Task: estimate the GGA-PBEsol result for Al3SbAs2 (space group I-4m2) (remark: without LO-TO splitting).
Answer: maximum zone-center phonon frequency (no LO-TO splitting) 365 cm-1

Q: What does PET-OMat-S (machine-learned potential) give for AlGaP2 (space group R3m) (remark: without LO-TO splitting)?
A: The maximum zone-center phonon frequency (no LO-TO splitting) is 428 cm-1.

Q: What does SevenNet-l3i5 (machine-learned potential) give for ScTaO4 (scandium orthotantalate) (space group P21/c) (remark: without LO-TO splitting)?
A: The maximum zone-center phonon frequency (no LO-TO splitting) is 822 cm-1.

Task: estimate the PET-OMat-S (machine-learned potential) result for Li2IBr (space group P4/mmm) (remark: without LO-TO splitting).
Answer: maximum zone-center phonon frequency (no LO-TO splitting) 242 cm-1

Q: What does PET-MAD-S 1.6 (machine-learned potential) give for Li2AuSn (space group F-43m) (in the unit cell of Li2AuGe) (remark: without LO-TO splitting)?
A: The maximum zone-center phonon frequency (no LO-TO splitting) is 415 cm-1.

Task: estimate the vdW-DF2 result for GaN (space group P-6m2) (remark: doubtful: it relaxed to a cell whose proportions differ from the given one's by over 8%; without LO-TO splitting).
Answer: maximum zone-center phonon frequency (no LO-TO splitting) 663 cm-1
When GaN (F-43m) is measured, the highest zone-centre phonon is 552 cm⁻¹.

Task: estimate the PET-MAD-S 1.6 (machine-learned potential) result for Cd2AgAl (space group F-43m) (remark: without LO-TO splitting).
Answer: maximum zone-center phonon frequency (no LO-TO splitting) 164 cm-1

Task: estimate the PET-MAD-S 1.6 (machine-learned potential) result for TiWSi4 (space group Amm2) (remark: without LO-TO splitting).
Answer: maximum zone-center phonon frequency (no LO-TO splitting) 435 cm-1

Q: What does RPBE give for zincblende gallium(III) arsenide (space group F-43m) (-3% axial strain in the [001] direction) (remark: without LO-TO splitting)?
A: The maximum zone-center phonon frequency (no LO-TO splitting) is 248 cm-1.
Experimentally, unstrained GaAs (F-43m) has a highest zone-centre phonon of 268.2 cm⁻¹ (far-infrared ellipsometry).

Q: What does r²SCAN give for Zr2SnTiO8 (space group I-42m) (remark: without LO-TO splitting)?
A: The maximum zone-center phonon frequency (no LO-TO splitting) is 731 cm-1.

Q: What does DFT-LDA give for PbSb2S2Te2 (space group R-3m) (remark: without LO-TO splitting)?
A: The maximum zone-center phonon frequency (no LO-TO splitting) is 241 cm-1.

Q: What does GGA-PBEsol give for LiNiSn2 (space group P-3m1) (remark: without LO-TO splitting)?
A: The maximum zone-center phonon frequency (no LO-TO splitting) is 355 cm-1.

Q: What does CHGNet 0.3.0 (machine-learned potential) give for HfTi2MoO8 (space group Cmmm) (remark: without LO-TO splitting)?
A: The maximum zone-center phonon frequency (no LO-TO splitting) is 702 cm-1.

Q: What does GGA-PBE give for Mg2ZnO3 (space group P-3m1) (remark: without LO-TO splitting)?
A: The maximum zone-center phonon frequency (no LO-TO splitting) is 600 cm-1.

Q: What does PET-MAD-S 1.6 (machine-learned potential) give for PbZnSSe (space group P3m1) (remark: without LO-TO splitting)?
A: The maximum zone-center phonon frequency (no LO-TO splitting) is 293 cm-1.

Q: What does GGA-PBEsol give for CoPtSn4 (space group P4/mmm) (remark: without LO-TO splitting)?
A: The maximum zone-center phonon frequency (no LO-TO splitting) is 187 cm-1.

Q: What does GFN1-xTB (tight binding) give for PbSi4C5 (space group I-4) (remark: without LO-TO splitting)?
A: The maximum zone-center phonon frequency (no LO-TO splitting) is 743 cm-1.

Q: What does AM05 give for SnGe (space group F-43m) (remark: without LO-TO splitting)?
A: The maximum zone-center phonon frequency (no LO-TO splitting) is 235 cm-1.

Task: estimate the GGA-PBEsol result for Sc2InAlN4 (space group P2/m) (remark: without LO-TO splitting).
Answer: maximum zone-center phonon frequency (no LO-TO splitting) 677 cm-1

Q: What does PET-OMat-S (machine-learned potential) give for FeCoPtNi (space group Pmmm) (remark: without LO-TO splitting)?
A: The maximum zone-center phonon frequency (no LO-TO splitting) is 240 cm-1.

Task: estimate the GGA-PBEsol result for SnGe2SiO8 (space group P2/m) (under biaxial strain of +0.5% in the (001) plane) (remark: without LO-TO splitting).
Answer: maximum zone-center phonon frequency (no LO-TO splitting) 841 cm-1

Q: What does SevenNet-l3i5 (machine-learned potential) give for SnGe2Se2Te (space group P-3m1) (remark: without LO-TO splitting)?
A: The maximum zone-center phonon frequency (no LO-TO splitting) is 180 cm-1.

Task: estimate the PET-OMAD-S (machine-learned potential) result for BAl2N2As (space group I-4m2) (remark: without LO-TO splitting).
Answer: maximum zone-center phonon frequency (no LO-TO splitting) 886 cm-1

Q: What does SevenNet-0 (machine-learned potential) give for Re2FeB2 (space group P4/mbm) (remark: doubtful: it relaxed to a cell whose proportions differ from the given one's by over 8%; without LO-TO splitting)?
A: The maximum zone-center phonon frequency (no LO-TO splitting) is 693 cm-1.